First-principles data

- CrB-type CaSi (Cmcm): r²SCAN shear elastic modulus 42 GPa, modulus of elasticity 101 GPa
- Y4Ba3O9 (R3): HSE calculated minimum vertical gap between the valence and conduction bands 5.12 eV; vs measured: band gap = 5.59 eV (powder, diffuse reflectance)
- AlRe4Ti5 (P4/mmm): r²SCAN bulk elastic modulus 198 GPa
- Zn3MgSr3 (Imm2): r²SCAN density ρ 3.73 g/cc, ΔE vs. competing phases 45 meV/atom, cohesive energy per atom 1.79 eV/atom, electronic DOS g(E_F) 0.86 per eV per atom
- CsAgZrTe3 (Cmc21): r2SCAN+rVV10 E_f -1.0 eV/atom
- Ba3Ge2P4 (P21/c): HSE HSE06 Fermi surface complexity factor for electrons 3.6, effective mass m* of electrons along the axis of smallest mass from the HSE06 hybrid functional 0.51 m0, effective mass m* of electrons along the axis of largest mass from the HSE06 hybrid functional 2.42 m0, minimum same-k energy spacing from the lowest conduction band to the next near the conduction band minimum in HSE06 0.00 eV, assured N_v*K* for electrons (HSE06) 3.5, assured electron density-of-states effective mass (HSE06) 1.87 m0
- Al8Ag (P-3m1): r²SCAN bulk elastic modulus 96 GPa
- Zn3LaAs3 (Pnma): HSE calculated minimum vertical gap between the valence and conduction bands 0.60 eV
- delafossite AgLuO2: r2SCANh magnetization M 0.0 μB per atom
- η-Al2NiTi3N(211), spin-paired calculation: r²SCAN E_surf 2.4 J m⁻²
- NbTi3Li2N6 (C2/m): r²SCAN density ρ 4.87 g/cc, ΔE vs. competing phases -2 meV/atom, cohesive energy per atom 5.90 eV/atom, electronic DOS g(E_F) 0.16 per eV per atom
- ordered Mg0.75Zn0.25Te (I-42m): HSEsol, of the electrons alone, at long wavelengths Δn 0.001, n 2.355
- MnMg14CaO16 (P4/mmm): r2SCAN+U mean free path at which the normalized cumulative κ_ph reaches 0.5 at 300 K in r²SCAN+U BTE calculations 131.0 nm, r2SCAN+U BTE 4ph share of heat-carrying phonon scattering at T = 300 K 4.7 %
- MoV3O6 (R3): r2SCAN+U+rVV10 E_f -2.4 eV/atom
- BiRb3O3 (P213): r2SCAN with independent particles and HSE06's gap reciprocal dispersive power 19.9, difference in optical absorption threshold between polarizations 0.00 eV, high-frequency dielectric constant ε_∞ in the independent-particle approximation 3.19, theoretical maximum solar cell efficiency for a film 500 nm thick 0.0 %, optical absorption coefficient α at 589 nm 0.00 per μm
- W7Zr (P4/mmm): r²SCAN shear elastic modulus 124 GPa, modulus of elasticity 324 GPa